DFT results

Calculations on HfPt2Se6 [C2/m] with PBE+D3(BJ) yield a lattice constant a of 18.53 Å, a lattice constant b of 3.732 Å, a lattice constant c of 5.708 Å, a density of 8.772 g/cm³, a mean distance to the nearest neighbour of 2.547 Å and a β of the conventional cell of 91.64 °.
Calculations on CrPtTe4 [P2/m] with LDA yield a net moment of 0.45 μB per atom.
Calculations on Au4CuIn2Sn [Pmm2] with r2SCAN+D3(BJ) (remark: doubtful: it includes the strain energy of another functional's geometry) yield an energy of formation of -0.08 eV per atom.
With LDA, we obtain for Hf3Cu4Ge2 [P-62m] (+1.2% uniaxial strain along [11-20]) a density of states within about 0.2 eV of the Fermi level of 0.330 states/eV per atom, an energy relative to the unstrained cell of 1.277 meV/atom and a uniaxial stress, positive in tension of 2.167 GPa.
With r2SCAN, we obtain for rock-salt AlN (-4.5% (110) biaxial strain) a density of 4.445 g/cm³, a mean distance to the nearest neighbour of 1.931 Å, a shortest distance from N to its first shell of neighbours of 1.931 Å, a longest distance from N to its first shell of neighbours of 1.993 Å and a strain normal to the (110) plane of 1.477 %. In experiments on unstrained AlN (wurtzite, P63mc), the density is 3.27 g/cm³ (ceramic).
Calculations on TaWS2Se2 [P3m1] (ε_[11-20] = +1.5%, uniaxial) with PBE+D3(BJ) yield a density of states within about 0.2 eV of the Fermi level of 0.427 states/eV per atom, an energy relative to the unstrained cell of 2.328 meV/atom and a uniaxial stress, positive in tension of 2.627 GPa.
Calculations on GaN [P63/mmc] with PBE yield a volume of 10.0 Å³ per atom. Experiment gives GaN (P63mc) a volume of 11.52 Å³/atom (diffraction).
With PBEsol, we obtain for ZrTa6C7 [R-3m] (-0.75% (0001) biaxial strain) a lattice constant a of 3.136 Å, a lattice constant c of 54.50 Å, a density of 13.53 g/cm³, a mean distance to the nearest neighbour of 2.219 Å, a shortest distance from C to its first shell of neighbours of 2.205 Å and a longest distance from C to its first shell of neighbours of 2.296 Å.